Within r2SCAN, hexagonal VSi₂ is found to have a V/N of 12.5 Å³ per atom. As measured, it has a volume of 12.82 Å³/atom (diffraction).
AlTaO3 (C2/m) was studied in r2SCAN, where its V/N equals 17.1 Å³ per atom.
Within r2SCAN, tetragonal ordered Mg₀.₂₅Cd₀.₅Zn₀.₂₅Se (I-4) is found to have a V/N of 26.5 Å³ per atom.
YPd5Te (P4/mmm) was studied in r2SCAN, where its V/N equals 18.3 Å³ per atom.
La4SiO2 (Cmcm) was studied in r2SCAN, where its V/N equals 22.7 Å³ per atom.
Within r2SCAN, La2Bi4O9 (C2) is found to have a V/N of 16.9 Å³ per atom.
Within r2SCAN, tetragonal Ir₃InGa₂ (P4/mmm) is found to have a V/N of 14.8 Å³ per atom.
Within r2SCAN, hexagonal Mg₆CdIn (P-6m2) is found to have a V/N of 21.8 Å³ per atom.
tetragonal MgV₂Ru₃ (P4/mmm) was studied in r²SCAN+rVV10, where its V/N equals 13.8 Å³ per atom.
triclinic V₅C₂ (P-1) (spin polarisation off) was studied in r2SCAN, where its V/N equals 11.3 Å³ per atom.
Within r2SCAN, tetragonal NiRhAs (P4mm) is found to have a V/N of 13.6 Å³ per atom. Measurements on NiRhAs (P4/nmm) find a volume of 12.93 Å³/atom (diffraction).
CaCrO4·H2O (Pbca) was studied in PBE0, where its V/N equals 11.5 Å³ per atom. In experiments on it, the volume is 11.57 Å³/atom (diffraction).
Within r2SCAN, Pd2TlPb3 (Fmm2) is found to have a V/N of 23.3 Å³ per atom.
rhombohedral CdIn₄Sb₄S (R3m) was studied in r²SCAN+rVV10, where its V/N equals 33.0 Å³ per atom.
Within HSE06, monoclinic Ra₈Ga₈O₁₉ (C2/m) is found to have a V/N of 16.6 Å³ per atom.
Within r²SCAN+U, triclinic Sr₁₆Cu₇CrO₂₈ (P1) is found to have a V/N of 14.0 Å³ per atom.
Within r2SCAN, hexagonal DyCuGe (P6₃mc) is found to have a V/N of 18.7 Å³ per atom.
Within r²SCAN+rVV10, monoclinic Bi₄As₂S₃ (C2/m) is found to have a V/N of 27.3 Å³ per atom.
tetragonal FeRh₃Al₄ (P4/mmm) was studied in r2SCAN, where its V/N equals 12.9 Å³ per atom.
Within r2SCAN, monoclinic HfTi₆Mn₂ (C2/m) is found to have a V/N of 16.0 Å³ per atom.
Within r2SCAN, cubic Sc₁₆PdCu₃₂Ga₁₅ (Im-3m) is found to have a V/N of 14.4 Å³ per atom.
monoclinic YPt₈P₂ (C2/m) was studied in r2SCAN, where its V/N equals 16.2 Å³ per atom.
monoclinic CsCuTe₃ (C2/c) was studied in HSE06, where its V/N equals 38.1 Å³ per atom.
triclinic Bi₂₄ZrSb₇Se₄₈ (P1) was studied in r²SCAN+rVV10, where its V/N equals 28.9 Å³ per atom.